Calculated properties

Task: estimate the r2SCAN+U result for BaMn<sub>3</sub>O<sub>6</sub> (space group P2<sub>1</sub>/c).
Answer: shear modulus 39 GPa and Young modulus 102 GPa

Task: estimate the r2SCAN result for LiUNbO<sub>6</sub> (space group P2<sub>1</sub>/c).
Answer: total magnetic moment per atom 0.00 μB/atom

Q: What does r2SCAN give for ZrVMo (space group Imma)?
A: The total magnetic moment per atom is 0.00 μB/atom.

Task: estimate the r2SCAN+rVV10 result for the (010) facet of CuGa<sub>3</sub>(NO<sub>2</sub>)<sub>4</sub>(NO<sub>3</sub>)<sub>16</sub> (space group C2).
Answer: E<sub>surf</sub> 0.22 J/m2

Task: estimate the r2SCAN result for Sc<sub>2</sub>Ni<sub>3</sub>Ru (space group P6<sub>3</sub>/mmc).
Answer: volume 14.1 Å³ per atom

Q: What does r2SCAN+rVV10 give for BaS (space group Pm-3m)?
A: The ΔE<sub>f</sub> is -2.29 eV atom⁻¹.
Experiment gives BaS (NaCl type, Fm-3m) a formation enthalpy of -443.5 kJ/mol (298 K).

Q: What does r2SCAN+rVV10 give for the (012) facet of Y<sub>4</sub>PbS<sub>2</sub> (space group Cmcm)?
A: The vacuum work function is 3.64 eV.

Task: estimate the r2SCAN result for Ta<sub>3</sub>Al (space group Cmcm).
Answer: average surface energy of the equilibrium crystal shape 2.51 J/m2, Wulff area fraction of the main facet family 30 %, equilibrium morphology flatness 1.01, elongation of the equilibrium crystal habit 1.07, ECS sphericity 0.95 and ΔE<sub>f</sub> (5 nm particle) 0.151 eV atom⁻¹

Task: estimate the r2SCAN, averaged at 300 K, over all directions result for ordered Ge<sub>0.5</sub>Si<sub>0.5</sub>S<sub>2</sub> (space group I-4).
Answer: ⟨m<sub>h</sub>*⟩ 1.57 m₀

Task: estimate the the study of a defect (r2SCAN+rVV10, against HSE06's band edges) result for the Ge<sub>As</sub> defect in Sm<sub>2</sub>As<sub>4</sub>O<sub>9</sub> (space group P-1).
Answer: defect formation energy at mid-gap under the most favorable growth conditions 1.36 eV

Task: estimate the r2SCAN result for CrMnPt6 (space group P4/mmm).
Answer: ΔE<sub>f</sub> -0.42 eV atom⁻¹

Task: estimate the HSE06 result for Sr<sub>7</sub>Mn<sub>4</sub>FeSb<sub>4</sub>O<sub>24</sub> (space group P1).
Answer: volume 12.4 Å³ per atom

Q: What does r2SCAN give for the (010) facet of In<sub>3</sub>AsS<sub>2</sub> (space group Immm)?
A: The E<sub>surf</sub> is 0.32 J/m2.

Task: estimate the r2SCAN result for the (321) facet of A15 V<sub>3</sub>Si (space group Pm-3n).
Answer: E<sub>surf</sub> 2.63 J/m2

Q: What does the study of doping limits (r2SCAN, against HSE06's band edges) give for Ba<sub>2</sub>CdAs<sub>2</sub> (space group Cmc2<sub>1</sub>)?
A: The n-type Fermi-level limit below E<sub>C</sub> is -0.33 eV and the p-type pinning energy relative to the VBM is -0.30 eV.

Q: What does r2SCAN give for Li2SrTa2O7 (space group Cmcm)?
A: The volume is 11.8 Å³ per atom.
In experiments on Li2SrTa2O7 (I4/mmm), the volume is 11.83 Å³/atom (diffraction).

Task: estimate the r2SCAN result for Ba5Nb4O15 (space group P-3m1).
Answer: ΔE<sub>f</sub> -3.22 eV atom⁻¹

Task: estimate the r2SCAN+rVV10 result for the (01-12) facet of Ca<sub>4</sub>CoO<sub>6</sub> (space group R-3c).
Answer: E<sub>surf</sub> 1.43 J/m2

Q: What does r2SCAN give for the (10-10) facet of Hf<sub>5</sub>GaSn<sub>3</sub> (space group P6<sub>3</sub>/mcm) (remark: on (10−10), with the saddle 0.41 eV below the gas)?
A: The E<sub>a</sub>(H<sub>2</sub>O(g) dissociative adsorption, r2SCAN) is 0.00 eV.

Task: estimate the PBEsol result for NiAuBi<sub>3</sub> (space group P2<sub>1</sub>/m).
Answer: volume 24.1 Å³ per atom

Task: estimate the r2SCAN with independent particles and HSE06's gap, at long wavelengths result for SrCaGe (space group Pnma) (gap: HSE06, wavelength: 589, thickness: 500).
Answer: static refractive index in the independent-particle approximation 3.54 and static birefringence Δn (IPA) 0.022

Q: What does PBEsol give for the (110) facet of body-centered cubic V?
A: The vacuum work function is 4.86 eV.
Experiment gives V (Im-3m) a work function of 4.1 eV (value at 0 K).

Q: What does an independent-particle absorption spectrum (r2SCAN, shifted to HSE06's gap) give for BaHI (space group P4/nmm) (gap: HSE06, wavelength: 589, thickness: 500)?
A: The calculated absorption onset relative to the band gap is 0.90 eV, the 589 nm refractive index is 2.10 and the birefringence Δn at 589 nm is 0.001.

Q: What does derived from HSE06, and from the study of self-trapping (r2SCAN, with the carrier's self-interaction removed), with any spin-orbit correction give for Bi2(SeO3)3 (space group P21/c)?
A: The calculated E<sub>g</sub> (incl. any SOC shift) − small electron polaron level depth is 0.69 eV.